Calculated properties

Q: What does DFT (PBEsol) give for ordered Mg0.25Zn0.75O (space group Cm) (biaxially strained by -2.4% in the (100) plane)?
A: The theoretical VBM–CBM gap is 1.2 eV.
In the lab, Mg0.25Zn0.75O (alloy, wurtzite, P63mc) shows a band gap of 3.8 eV (film, 300 K, optical absorption).

Task: estimate the r2SCAN meta-GGA result for Al3PAs2 (space group P3m1).
Answer: ΔEf -0.7 eV per atom

Q: What does DFT (PBEsol) give for ordered Ge1.5Si1.5N4 (space group Pm) (remark: doubtful: it includes the strain energy of another functional's geometry)?
A: The ΔEf is -0.7 eV per atom.

Q: What does MACE-MPA-0 (machine-learned potential) give for Pt7TaSi8 (space group Pm)?
A: The min. optical phonon freq. at Γ (imag. as negative) is 35.29 1/cm.

Q: What does r2SCAN meta-GGA give for ordered Ta0.25Nb0.75P (space group Pmm2) (+2.4% (010) biaxial strain, out-of-plane dimension fixed) (remark: doubtful)?
A: The elastic strain energy is 23.55 meV atom⁻¹.

Task: estimate the r2SCANh result for TiHfMgSrO6 (space group Pmm2).
Answer: theoretical VBM–CBM gap 4.0 eV

Q: What does DFT-LDA give for ordered Sc0.5In0.25Al0.25N (space group P2/m)?
A: The theoretical minimum direct band gap is 1.420 eV.

Task: estimate the DFT-LDA result for MnNi3 (space group Pm-3m) (+0.8% biaxial strain in the (110) plane).
Answer: avg. Fermi velocity vF 1.909 10⁵ m/s, spin polarization around the Fermi energy 20.34 %, largest local magnetic moment (spin contribution) 2.741 μB, elastic strain energy 1.793 meV atom⁻¹ and avg. in-plane stress (+ = tension) 3.517 GPa
Experiment gives unstrained MnNi3 (Pm-3m) an ordered moment of 3.18 μB (for Mn, ordered alloy, average Mn moment).

Task: estimate the DFT (PBE) result for Ti2WHf2C5 (space group R3m) (+0.75% axial strain in the [1-100] direction).
Answer: theoretical VBM–CBM gap 0.0 eV

Q: What does DFT (PBE) give for zinc monosulfide (space group P3m1) (+2.25% [1-100]/[11-20] shear strain)?
A: The elastic strain energy is 1.071 meV atom⁻¹ and the shear stress is 0.783 GPa.

Q: What does DFT (PBE) give for Au (space group Im-3m)?
A: The electronic density of states at the Fermi level N(EF) is 0.300 states/eV per atom, the avg. Fermi velocity vF is 13.75 10⁵ m/s, the C11 is 132.1 GPa, the C12 is 141.6 GPa and the C44 is 55.33 GPa.

Q: What does DFT (PBE) give for ordered Ge2.5Si0.5N4 (space group I-4)?
A: The mean atomic volume is 11 Å3/atom.

Q: What does PET-OMat-S (machine-learned potential) give for B2 indium monobismuthide?
A: The ΔEf is 0.1 eV per atom.

Q: What does DFT (PBE) give for BiCuOTe (space group P4/nmm) (biaxially strained by +1% in the (001) plane)?
A: The mean atomic volume is 20 Å3/atom.

Task: estimate the rev-vdW-DF2 result for ordered Hf0.5Zr0.25Ti0.25S0.5Se1.5 (space group Cm) (biaxially strained by -0.75% in the (100) plane).
Answer: mean atomic volume 23 Å3/atom

Q: What does GW (G₀W₀@PBE) give for chalcopyrite magnesium silicon diphosphide?
A: The theoretical VBM–CBM gap is 2.0 eV.
In the lab, it shows a band gap of 2.34 eV (chalcopyrite, UV-vis-NIR transmittance).

Task: estimate the GW (G₀W₀@PBEsol) result for Be2CaAs2 (space group P-3m1).
Answer: theoretical minimum direct band gap 2.361 eV

Q: What does PBE+D3(BJ) give for BAlN2 (space group P-4m2) (-1.5% biaxial strain in the (001) plane) (remark: doubtful)?
A: The directionally averaged hole effective mass (harmonic mean) is 0.727 m₀.

Q: What does PET-MAD-S 1.6 (machine-learned potential) give for AlIn2PAs2 (space group I-4m2)?
A: The C44 is 41.92 GPa, the Poisson's ratio from the Hill-averaged bulk and shear moduli is 0.291, the Vickers hardness HV from an empirical formula is 4.694 GPa, the polycrystalline longitudinal elastic wave velocity vl is 4.717 km/s, the polycrystalline transverse sound velocity is 2.563 km/s and the Debye temperature (elastic) is 288.9 K.

Task: estimate the DFT (PBE) result for Co2Y3Si2 (space group Pbcm).
Answer: total magnetic moment per atom 0.0 μB per atom

Task: estimate the DFT (PBEsol) result for TaVGe4 (space group Pmc2_1) (+1% axial strain in the [001] direction).
Answer: mean atomic volume 16 Å3/atom

Task: estimate the vdW-DF-cx result for Zn2MgO3 (space group P3m1) (biaxially strained by -0.75% in the (0001) plane).
Answer: min. optical phonon freq. at Γ (imag. as negative) 86.23 1/cm

Task: estimate the DFT (PBEsol) result for disilver sulfide (space group Cmcm) (biaxially strained by -0.5% in the (001) plane).
Answer: longest Ag–X distance (X = first-shell neighbor) 2.624 angstrom and out-of-plane strain ε⊥ for the (001) orientation 0.953 %

Q: What does HSEsol give for NiMgKO6I (space group P312) (biaxially strained by +1.2% in the (0001) plane)?
A: The theoretical VBM–CBM gap is 3.9 eV.